K3Eu(PO4)2 (P21/m): theory against experiment

Volume. Calculations give 14.18 Å³/atom with DFT-r2SCAN. In the lab it is 14.08 Å³/atom (diffraction).